C14Cl10 (P-1): theory against experiment

Volume: measured: 17.00 Å³/atom (100 K, diffraction) | calculated: r²SCAN+rVV10 16.67 Å³/atom